Calculated properties

1. orthorhombic Cr2HfCP (space group Cmcm): r2SCAN mean atoms-in-molecules (AIM) basin volume for Hf 12.7 Å³, mean atoms-in-molecules (AIM) basin volume for Cr 9.9 Å³, mean atoms-in-molecules (AIM) basin volume for C 12.9 Å³, mean atoms-in-molecules (AIM) basin volume for P 16.8 Å³
2. orthorhombic BiBaSe3 (space group P212121): r2SCAN r²SCAN bandgap excluding SOC 0.95 eV; vs experiment: band gap 0.9 eV (orthorhombic BiBaSe3 type, powder, 300 K, diffuse reflectance)
3. orthorhombic Au4CaSi2 (space group Cmmm): r2SCAN plasma frequency ωp 6.05 eV, rms electron group velocity at EF 8.35 ×10⁵ m/s, electrical resistivity times electron MFP 12.1 ×10⁻¹⁶ Ω m², ωp,min 5.67 eV, largest principal plasma frequency 6.35 eV, ρ × λ (best axis) 11.6 ×10⁻¹⁶ Ω m²
4. triclinic NbSe2Br2 (space group P-1): r2SCAN+rVV10 mean atoms-in-molecules (AIM) basin volume for Nb 13.2 Å³, mean atoms-in-molecules (AIM) basin volume for Se 27.0 Å³, mean atoms-in-molecules (AIM) basin volume for Br 31.5 Å³